Calculated properties

- Ca2W3O8 [Cm]: r2SCAN+U volume per atom 12.6 Å³ per atom
- monoclinic Pt3Ga5Ge [C2/c]: r2SCAN volume per atom 17.5 Å³ per atom
- Ti6AuSb [Pm-3]: r2SCAN volume per atom 17.0 Å³ per atom
- trigonal LaSiBr [P-3m1]: r2SCAN+D4 volume per atom 27.9 Å³ per atom
- monoclinic Ti5In2 [P2_1/m]: r2SCAN volume per atom 18.4 Å³ per atom
- monoclinic BaGd2Si3O10 [P2_1/m]: r2SCAN volume per atom 13.9 Å³ per atom; vs lab value: volume 13.84 Å³/atom (diffraction)
- LiMnO(PO4) [P-1]: r2SCAN+U volume per atom 9.9 Å³ per atom
- orthorhombic Nb2PdIn [Pmma]: r2SCAN volume per atom 17.8 Å³ per atom
- tetragonal Hf3Ge2 [P4/mbm]: PBEsol volume per atom 18.3 Å³ per atom
- rhombohedral ordered Cd0.25Zn0.75Te [R3m]: r2SCAN+rVV10 volume per atom 29.7 Å³ per atom
- rhombohedral Pd2CuAl4 [R-3m]: r2SCAN+rVV10 volume per atom 15.0 Å³ per atom
- triclinic La8V7SbO32 [P1], without spin polarization: HSE06 volume per atom 14.1 Å³ per atom